{"compound": "In6MoO12", "space_group": "R-3", "method": "PET-OMat-S (machine-learned potential)", "bulk modulus [GPa]": 146}
{"compound": "Mg6SSe4Te", "space_group": "P3m1", "method": "MACE-MPA-0 (machine-learned potential)", "volume [Å³/atom]": 27.6}
{"compound": "GeSn3O8", "space_group": "P2/m", "method": "GW (G₀W₀@PBE)", "calculated band gap [eV]": 2.42}
{"compound": "GeO2", "space_group": "I41/amd", "experiment": "GeO2 (P42/mnm): static permittivity 14.5 (single crystal, in the basal plane, infrared reflectance)", "method": "DFT (PBEsol)", "static permittivity": 11.7}
{"compound": "CaCu2Se2", "space_group": "P-3m1", "system": "with the lattice vectors of CaCu2S2", "method": "LDA+U", "hole mass (harmonic mean over directions) [m_e]": 0.270}
{"compound": "MgHgZnTe3", "space_group": "Imm2", "method": "HLE17", "hole mass (harmonic mean over directions) [m_e]": 0.312}
{"compound": "Ca2BiInS5", "space_group": "Cmc2_1", "system": "external pressure of 4 GPa", "method": "N12", "calculated band gap [eV]": 1.70}
{"compound": "Zr4TiC4", "space_group": "I4/m", "method": "r²SCAN+SOC", "density of states within about 0.2 eV of the Fermi level [states/eV per atom]": 0.284}
{"compound": "alpha-Zn3P2", "space_group": "P42/nmc", "experiment": "band gap 1.5 eV", "method": "DFT-LDA", "calculated smallest direct gap [eV]": 0.181}
{"compound": "ZrPtSi3", "space_group": "P2/m", "method": "PET-OMat-S (machine-learned potential)", "lowest optical phonon at the zone centre (negative if imaginary) [cm⁻¹]": 66.24}
{"compound": "Ta3Co7MoAl", "space_group": "P3m1", "method": "HSE06 hybrid DFT", "remark": "doubtful", "volume [Å³/atom]": 13.8}
{"compound": "ScTiSnN", "space_group": "P-6m2", "method": "HSE06 hybrid DFT", "calculated band gap [eV]": 0.00}
{"compound": "MnO3Cl", "space_group": "Cmc21", "method": "HISS", "calculated band gap [eV]": 3.72}
{"compound": "Sr2In2Se5", "space_group": "Ima2", "method": "AM05", "calculated smallest direct gap [eV]": 0.320}
{"compound": "PtNi2Pb4", "space_group": "R-3m", "system": "with the lattice vectors of PtNi2Sn4", "method": "DFT (PBEsol)", "density of states within about 0.2 eV of the Fermi level [states/eV per atom]": 0.398}
{"compound": "CaBiSe2Br", "space_group": "C2/m", "system": "under biaxial strain of -1.5% in the (001) plane", "method": "DFT (PBEsol)", "volume [Å³/atom]": 28.9}
{"compound": "MoNiAg2Al6", "space_group": "Amm2", "method": "PBEsol+DMFT", "largest lasting moment of a d shell in the paramagnet [μB]": 0.099, "largest instantaneous moment of a d shell [μB]": 1.646, "mass enhancement of the quasiparticles": 1.073}
{"compound": "SiO2", "space_group": "Ama2", "system": "external pressure of 12 GPa", "experiment": "SiO2 (P3221) at ambient pressure: volume 12.56 Å³/atom (diffraction)", "method": "HSE06 hybrid DFT", "volume [Å³/atom]": 11.7}
{"compound": "Sc3CrN4", "space_group": "P2/c", "method": "PBEsol+DMFT", "calculated band gap [eV]": 0.80}
{"compound": "Hf4MgN2O", "space_group": "P-6m2", "method": "DFT (PBEsol)", "energy of formation [eV/atom]": -1.57}
{"compound": "3R-Lu2CCl2", "system": "uniaxial [1-100] strain of -2%", "method": "r²SCAN+D3(BJ)", "volume [Å³/atom]": 19.9}
{"compound": "WOs3", "space_group": "Pmmn", "method": "DFT (PBEsol)", "elastic Debye temperature [K]": 449.9}
{"compound": "CsBi2", "space_group": "Fd-3m", "method": "MACE-MPA-0 (machine-learned potential)", "volume [Å³/atom]": 39.2}
{"compound": "GaAl5As4Sb2", "space_group": "P3m1", "system": "+3.6% shear strain between [0001] and [1-100]", "method": "HSE06 hybrid DFT", "calculated band gap [eV]": 0.57}